First-principles data

* W3Mo (R-3m): PBE cell length a 8.985 Å, length of lattice vector c 2.760 Å, mass per unit volume 16.72 g cm⁻³, avg. NN distance r_NN 2.752 Å, separation of the closest pair of atoms 2.752 Å
* In5Ga2Sb7 (R3m, No. 160): PBEsol cell length a 4.534 Å, length of lattice vector c 77.69 Å
* GaAlAsSb (R3m, No. 160): PBEsol cell length a 4.170 Å, length of lattice vector c 20.49 Å
* NaLiCr2O4 (P-1), Pb substituting for Cr, 1 in 8: PBE cell length a 3.039 Å, lattice parameter b 5.274 Å, length of lattice vector c 5.457 Å, doped-site bond distance d_avg, averaged over the 6 nearest neighbours 2.316 Å, per-atom volume change ΔV/V_0 7.092 %
* Y3ScO6 (R3), Bi substituting for Y (site 2 of 3), 1 in 9: PBEsol cell length a 5.663 Å, length of lattice vector c 14.76 Å, doped-site bond distance d_avg, averaged over the 6 nearest neighbours 2.372 Å, per-atom volume change ΔV/V_0 1.415 %
* SnSi3Ge4 (P3m1): PBE cell length a 4.058 Å, length of lattice vector c 13.38 Å
* Ni2Au2In3Sn3 (P3m1, No. 156), Ga_Sn (site 3 of 3), 16.7% Ga doping: PBEsol cell length a 4.241 Å, doped-site bond distance d_avg, averaged over the 9 nearest neighbours 2.849 Å, per-atom volume change ΔV/V_0 -1.186 %
* Ni3Au3Sn2 (R-3m), Zn substituting for Au (8-fold site), 16.7% Zn: r²SCAN cell length a 4.298 Å, length of lattice vector c 23.81 Å, doped-site bond distance d_avg, averaged over the 8 nearest neighbours 2.628 Å, per-atom volume change ΔV/V_0 -2.192 %
* GeSi13 (R3m), Ga substituting for Si (site 5 of 13), 7.69% Ga: PBE cell length a 3.880 Å, length of lattice vector c 67.34 Å, doped-site bond distance d_avg, averaged over the 4 nearest neighbours 2.453 Å, per-atom volume change ΔV/V_0 1.292 %
* Si7Ge (Cm), P substituting for Ge, 1 in 4: PBE cell length a 14.35 Å, lattice parameter b 3.865 Å, length of lattice vector c 6.721 Å, doped-site bond distance d_avg, averaged over the 4 nearest neighbours 2.358 Å, per-atom volume change ΔV/V_0 -0.968 %
* GaAlP2 (Pmc21, No. 26): PBE cell length a 3.885 Å, lattice parameter b 6.723 Å, length of lattice vector c 6.390 Å
* MgZnO2 (P-6m2, No. 187), Cl_O (next to 3 Mg and 2 Zn), 1/16 substitution: PBEsol cell length a 3.536 Å, length of lattice vector c 4.361 Å, doped-site bond distance d_avg, averaged over the 5 nearest neighbours 2.341 Å, per-atom volume change ΔV/V_0 5.484 %
* InGa2N3 (Cmc21, No. 36): PBE cell length a 10.02 Å, lattice parameter b 5.782 Å, length of lattice vector c 5.400 Å, mass per unit volume 6.288 g cm⁻³, avg. NN distance r_NN 2.006 Å, average distance between In and its 4 nearest neighbours 2.182 Å
* SnSi2O6 (C2): r²SCAN cell length a 9.219 Å, lattice parameter b 4.840 Å, length of lattice vector c 5.667 Å, mass per unit volume 3.558 g cm⁻³, avg. NN distance r_NN 1.653 Å, average distance between Sn and its 4 nearest neighbours 1.934 Å
* MgCu4Sn-type MgGdNi4, Cu_Ni, 1/16 substitution: PBEsol cell length a 6.931 Å, doped-site bond distance d_avg, averaged over the 6 nearest neighbours 2.462 Å, per-atom volume change ΔV/V_0 0.503 %
* Al2TeSe, I substituting for Te in a sheet, 1 in 9: PBE cell length a 3.939 Å, vertical height h between the lowest and highest atoms 5.128 Å, doped-site bond distance d_avg, averaged over the 3 nearest neighbours 2.827 Å, change in the in-plane area per atom -0.649 %
* Mg2SnS4 (Pnma, No. 62): PBE cell length a 13.10 Å, lattice parameter b 7.594 Å, length of lattice vector c 6.269 Å; vs measured: a = 12.967, b = 7.511, c = 6.226 Å (single crystal, 296 K, single-crystal X-ray diffraction, on the paper's own axes)
* KBe2BO3F2 (R32, No. 155): PBEsol cell length a 4.432 Å, length of lattice vector c 18.80 Å; vs measured: a = 4.427, c = 18.744 Å
* ZrSiC2 (P63mc, No. 186), Sc_Zr, 12.5% Sc doping: PBEsol cell length a 3.332 Å, length of lattice vector c 10.93 Å, doped-site bond distance d_avg, averaged over the 4 nearest neighbours 2.152 Å, per-atom volume change ΔV/V_0 -0.517 %
* TaPbSe2 (P-6m2, No. 187), W_Ta, 11.1% W doping: r²SCAN cell length a 3.460 Å, length of lattice vector c 9.428 Å, doped-site bond distance d_avg, averaged over the 6 nearest neighbours 2.561 Å, per-atom volume change ΔV/V_0 -0.344 %
* GeSb2Te4 (R-3m, No. 166): PBEsol cell length a 4.243 Å, length of lattice vector c 38.87 Å; vs measured: a = 4.25, c = 41 Å (selected-area electron diffraction)
* MgTiO3 (P4mm): PBEsol cell length a 3.687 Å, mass per unit volume 3.264 g cm⁻³, avg. NN distance r_NN 1.877 Å, average distance between Mg and its 8 nearest neighbours 2.475 Å; vs measured: MgTiO3 (R-3): density 4 g/cm³
* ZnSnPAs (P3m1, No. 156): PBEsol cell length a 4.033 Å, length of lattice vector c 6.704 Å
* Mg8SiGe3 (Pm-3m), Ca substituting for Mg, 1 in 16: PBE cell length a 6.453 Å, doped-site bond distance d_avg, averaged over the 4 nearest neighbours 2.853 Å, per-atom volume change ΔV/V_0 2.655 %
* Heusler MnNi2Sb (Fm-3m): PBEsol cell length a 5.965 Å, mass per unit volume 9.204 g cm⁻³, avg. NN distance r_NN 2.583 Å, separation of the closest pair of atoms 2.583 Å; vs measured: a = 6.001 Å
* GeSiC (C2/m, No. 12): PBE cell length a 11.42 Å, lattice parameter b 3.436 Å, length of lattice vector c 4.973 Å, mass per unit volume 4.253 g cm⁻³, avg. NN distance r_NN 1.853 Å, conventional unit cell angle β 115.6 deg
* Ca2GeO4 (P21/c, No. 14): PBEsol cell length a 5.835 Å, lattice parameter b 8.270 Å, length of lattice vector c 9.213 Å, conventional unit cell angle β 117.2 deg
* 8H-ZnS (P63mc, No. 186), Cl_S (site 4 of 4), 1/24 substitution: PBE cell length a 3.870 Å, length of lattice vector c 25.34 Å, doped-site bond distance d_avg, averaged over the 4 nearest neighbours 2.596 Å, per-atom volume change ΔV/V_0 1.732 %
* Pb3SnSeTe3 (P4/mmm, No. 123), Bi_Se, 1/4 substitution: r²SCAN cell length a 4.543 Å, length of lattice vector c 12.84 Å, doped-site bond distance d_avg, averaged over the 6 nearest neighbours 3.213 Å, per-atom volume change ΔV/V_0 0.458 %
* HgSb2O6 (P-31m, No. 162), P_Sb, 1/6 substitution: PBE cell length a 5.243 Å, length of lattice vector c 5.033 Å, doped-site bond distance d_avg, averaged over the 6 nearest neighbours 1.751 Å, per-atom volume change ΔV/V_0 -4.250 %
* α-Sb2Te3, Bi_Te (3-fold site), doped with 16.7% bismuth and biaxially strained by +3% in the (0001) plane: PBE+D3(BJ) cell length a 4.402 Å, length of lattice vector c 28.43 Å, doped-site bond distance d_avg, averaged over the 3 nearest neighbours 3.019 Å, per-atom volume change ΔV/V_0 -1.613 %
* HgZn3S2Se2 (P1, No. 1): PBE cell length a 4.041 Å, lattice parameter b 6.984 Å, length of lattice vector c 7.034 Å, mass per unit volume 5.485 g cm⁻³, avg. NN distance r_NN 2.417 Å, average distance between Zn and its 4 nearest neighbours 2.436 Å